DFT results

Ba2WO5 [Pnma], substitutional Pt impurity at the W site, site fraction 1/4 by DSH => calculated widest gap near the Fermi level 1.823 eV, calculated gap between filled and empty levels 0.888 eV, net spin moment of the cell 2 μB, largest spin moment on one atom 0.644 μB; vs lab value: undoped Ba2WO5 (Pnma): band gap = 3.9 eV (powder, UV-vis diffuse reflectance)